We ran r2SCAN on BaCdGe (P63/mmc) and found that its formation energy is -0.58 eV per atom. When Li2CrO4 (R-3) is calculated with r2SCAN, the formation energy is -2.14 eV per atom. As measured, it has a formation enthalpy of -1389 kJ/mol (298.15 K, National Bureau of Standards evaluation of thermochemical measurements). When Ca3PbO4 (Pm-3m) is calculated with HSE06, the formation energy is -2.40 eV per atom. When Be2PtSe3 (Cc) is calculated with r2SCAN, the formation energy is -0.49 eV per atom. When SbPS4 (P-1) is calculated with r2SCAN+D4, the formation energy is -0.28 eV per atom. When Li2PtSi2 (I41/amd) is calculated with r2SCAN, the formation energy is -0.54 eV per atom. We ran r2SCAN on Na3VO4 (I-42m) and found that its formation energy is -2.29 eV per atom. In experiments on Na3VO4 (phase not stated), the formation enthalpy is -1768 kJ/mol (298 K). We ran r2SCAN on Hg3TiTcO3F7 (Pc) and found that its formation energy is -2.14 eV per atom. When AuF (Cmcm) is calculated with r2SCAN, the formation energy is -0.68 eV per atom. When Ca2Cu2I (P-6m2) is calculated with r2SCAN, the formation energy is -0.65 eV per atom. When GeTe (P63mc) is calculated with optB86b-vdW, the formation energy is -0.08 eV per atom. In experiments on GeTe (R3m), the formation enthalpy is -0.2565 eV/atom (powder, 298 K). When rutile MgF2 is calculated with r2SCAN+rVV10, the formation energy is -3.87 eV per atom. In experiments on it, the formation enthalpy is -261.5 kcal/mol. When CaZrGeO5 (P-1) is calculated with r2SCAN, the formation energy is -2.98 eV per atom. When La3Cd5In (P-62m) is calculated with PBEsol, the formation energy is -0.41 eV per atom. We ran r2SCAN on CsRb(N3)2 (R-3m) and found that its formation energy is -0.15 eV per atom. When BaRhSi (Pnma) is calculated with r2SCAN, the formation energy is -0.68 eV per atom.